Benchmark for B6C (Cmcm)

Volume
- calculated, r²SCAN: 7.73 Å³/atom
- measured: 8.21 Å³/atom (diffraction)